Calculated properties

1. ordered In0.2Al0.8N (Imm2), (001)-plane biaxial strain: -3%: r2SCAN meta-GGA volume 11.0 Å³/atom
2. RbK3Zn2Se4 (Cm): HSE06 hybrid DFT volume 30.7 Å³/atom
3. La3Tl2Ga (P-3m1): r2SCAN meta-GGA formation energy -0.55 eV/atom
4. C1 O1 Zr2 (R-3m): DFT (PBEsol) formation energy -1.90 eV/atom
5. ordered KBr0.2I0.8 (I4/mmm): mBEEF (remark: doubtful: it includes the strain energy of another functional's geometry) formation energy -1.84 eV/atom
6. MgZn4Se2STe2 (Cm): HSE06 hybrid DFT formation energy -0.87 eV/atom
7. ordered Ga0.25Al0.75N (Amm2), (001)-plane biaxial strain: -1%: r2SCAN meta-GGA theoretical smallest direct gap 3.873 eV; vs experimental value: Ga0.25Al0.75N (alloy, wurtzite, P63mc): band gap = 5.25 eV (film, 300 K, deep-UV photoluminescence)
8. Al1 Mn2 V1 (Fm-3m): DFT (PBEsol) (remark: doubtful) theoretical band gap 0.00 eV
9. Al (Im-3m): rSCAN volume 16.2 Å³/atom; vs experimental value: Al (Fm-3m): volume = 16.60 Å³/atom (diffraction)
10. B1 Ge1 (Iba2): r2SCAN meta-GGA density of states within about 0.2 eV of the Fermi level 0.119 states/eV per atom
11. Ir1 O4 Rb4 (C2/m): vdW-DF-C09 theoretical band gap 0.27 eV
12. Al1 C1 N1 Si1 (P3m1), -2.4% [11-20] uniaxial strain, lateral dimensions fixed: DD-r2SCANH theoretical smallest direct gap 5.976 eV
13. Cd1 Mg4 O6 Zn1 (P-3m1): r2SCAN meta-GGA volume 10.0 Å³/atom
14. ordered Ba0.5Sr0.5PtGe3 (Amm2): HSE06 hybrid DFT theoretical band gap 0.00 eV
15. ordered GeS0.25Se0.25Te0.5 (R3m): PET-OMat-S (machine-learned potential) (remark: without LO-TO splitting) highest zone-center phonon frequency 301 cm-1
16. ordered TaW0.5Mo0.5 (Fm-3m): rSCAN (remark: doubtful) density of states within about 0.2 eV of the Fermi level 0.717 states/eV per atom, mean Fermi velocity 6.716 10⁵ m/s
17. ScIr2Ga (Fm-3m): r2SCAN meta-GGA formation energy -0.88 eV/atom
18. La2PtAu (R-3m): AM05 volume 27.5 Å³/atom
19. Al1 Hf2 Ta1 (P4/mmm): DFT (PBEsol) elastic constant C13 122.3 GPa, elastic constant C33 156.7 GPa, elastic constant C44 103.8 GPa, Drude plasma energy (mean over directions) 4.231 eV, Drude plasma energy (in the basal plane) 3.944 eV, Drude plasma energy (along c) 4.753 eV
20. Cu2GaAlOSe3 (P1): DFT (PBEsol) (remark: without LO-TO splitting) highest zone-center phonon frequency 639 cm-1
21. As1 Cl5 Rb2 (I4mm): r2SCAN+D4 volume 30.6 Å³/atom
22. MAX-phase V2GaN: r2SCAN meta-GGA density 6.686 g/cm³, mean distance to the nearest neighbour 2.163 Å, lattice constant a 2.892 Å, lattice constant c 12.73 Å, mean distance from the V site to its 3 nearest neighbours 1.990 Å; vs experimental value: c = 12.93 Å (Cr2AlC type)
23. ordered Mg0.2Cd0.2Zn0.6S (R3m), -1% uniaxial strain parallel to [1-100]: DFT (PBEsol) lowest optical phonon at the zone centre (negative if imaginary) 34.97 cm⁻¹, mean electronic relative permittivity 5.720, long-wavelength refractive index (mean over directions) 2.392
24. Mo3 W4 (R3m): MACE-MPA-0 (machine-learned potential) shear modulus (Hill average) 137.4 GPa, Young's modulus (Hill average) 363.6 GPa, elastic constant C11 517.7 GPa, elastic constant C12 247.3 GPa, elastic constant C13 261.6 GPa, elastic constant C33 509.5 GPa